DFT results

compound  symmetry  system  theory  result
tetragonal NiHf$_{4}$Te$_{3}$  P4/nmm  -  r²SCAN+rVV10  formation energy -0.6 eV/atom
tetragonal YbFe$_{2}$Ge$_{2}$  I4/mmm  -  r²SCAN  volume 17 Å³/atom
orthorhombic TiWCrCo$_{3}$SnGe$_{2}$  Pmn2$_{1}$  -  r²SCAN  density 8.82 g/cm³; cohesive energy 4.74 eV/atom; states at Fermi level 0.349 per eV per atom
cubic Ca$_{3}$MgHfSi$_{3}$O$_{12}$  Ia$\bar{3}$  -  an estimate of Ce³⁺'s light (PBEsol ΔSCF and a learned potential's force constants, scaled to measurement)  estimated energy of Ce³⁺'s 5d-4f emission 2.41 eV
triclinic Zn$_{16}$ReP$_{7}$N$_{24}$  P1  -  r²SCANh  formation energy -0.4 eV/atom
tetragonal TaNbAu  P4/nmm  (001) facet  r²SCAN  adsorption energy of whole H2O in r2SCAN -0.28 eV
trigonal Li$_{13}$Nb$_{16}$O$_{32}$  P$\bar{3}$m1  -  r²SCAN  bulk modulus 123 GPa
triclinic Ca$_{15}$Ag$_{16}$Zn(PO$_{4}$)$_{16}$  P1  -  r²SCAN  net magnetic moment 0.0 μB/atom